Formula & Space group & Method & Remark & Result & measured \\
\hline
Ba$_{2}$Ir$_{3}$Al$_{9}$ & C2/c & r2SCAN & - & shortest Ir–Al distance 2.58 Å; NN Al–Al separation 2.61 Å; shortest Ba–Al distance 3.14 Å & - \\
Ta$_{2}$VMn$_{3}$ & P4/mmm & r2SCAN & - & average net Bader charge per Ta atom 0.72 e; average net Bader charge per V atom 0.83 e; average net Bader charge per Mn atom -0.75 e & - \\
Zr$_{2}$Pd$_{9}$Zn & P4/mmm & r2SCAN & metallic, and in good metals electrons carry most of the heat & bulk-to-shear modulus ratio 2.56; compressional wave velocity 5.00 km/s; transverse wave speed c$_{T}$ 2.53 km/s; average elastic wave velocity v$_{m}$ 2.84 km/s; Debye temperature (Θ$_{D}$) 339 K; minimum phonon thermal conductivity 0.90 W m⁻¹ K⁻¹ & - \\
AgAu & Pmmn & r2SCAN & - & unscreened free-electron (Drude) plasma energy 8.47 eV; smallest principal Drude plasma energy ħω_p 7.78 eV; threshold photon energy ħω_ib for interband absorption 1.41 eV; plasmonic quality factor −ε$_{1}$/ε$_{2}$ at 633 nm 3.7; solar absorptance of an opaque sample 18 %; fraction of daylight transmitted by a 10-nm-thick film 56 % & Au0.5Ag0.5 (alloy, Fm-3m): plasma energy = 9.02 eV (film, Drude term of a Drude plus two-critical-point model) \\